Calculated properties

- CsPbClBr2 (space group P4/mmm), at 1 GPa: PET-OMAD-S (machine-learned potential) volume 37.2 A^3/atom
- Zr<sub>2</sub>Sn<sub>2</sub>CGe<sub>3</sub> (space group R3m): r2SCAN volume 24.8 A^3/atom
- NbW2CN2 (space group C2): r2SCAN volume 10.5 A^3/atom
- SnPb<sub>2</sub>Se<sub>2</sub>Te (space group I4mm): PBEsol volume 29.5 A^3/atom
- SnZrSrBaO<sub>6</sub> (space group P4/nmm): rigid-ion Morse (force field) volume 14.2 A^3/atom
- silver: PBE volume 17.8 A^3/atom; vs experiment: volume = 17.05 Å³/atom (293 K, diffraction)
- RbLiClBr (space group R3m): SevenNet-l3i5+D3(BJ) (machine-learned potential) volume 26.4 A^3/atom
- Al<sub>2</sub>CuNi<sub>2</sub> (space group P3m1): PBE volume 13.5 A^3/atom
- ReMo (space group P3m1), pressure: 8 GPa: PET-OMAD-S (machine-learned potential) volume 14.7 A^3/atom
- Zr<sub>2</sub>SnPb<sub>3</sub>O<sub>9</sub> (space group Cmmm): r2SCAN volume 14.2 A^3/atom
- Mo<sub>2</sub>W<sub>2</sub>Te<sub>5</sub>SSe<sub>2</sub> (space group Cm): rVV10 volume 24.3 A^3/atom
- PbMo<sub>6</sub>S<sub>8</sub> Chevrel phase, -3% (0001) biaxial strain: SevenNet-0 (machine-learned potential) volume 18.4 A^3/atom; vs experiment: unstrained PbMo6S8 (R-3): volume = 18.63 Å³/atom (diffraction)
- lithium niobate (space group P4mm): MACE-MPA-0 (machine-learned potential) volume 13.4 A^3/atom; vs experiment: LiNbO3 (R3c): volume = 10.55 Å³/atom (diffraction)
- WTiO<sub>5</sub> (space group Amm2), +3% (010) biaxial strain: LDA volume 13.2 A^3/atom
- InGa3Se3S (space group P3m1), -2% biaxial strain in the (0001) plane: PBE+D3(BJ) volume 24.1 A^3/atom
- CsCl-type LaMg: r2SCAN+D3(BJ)-ATM volume 30.8 A^3/atom; vs experiment: volume = 31.29 Å³/atom (diffraction)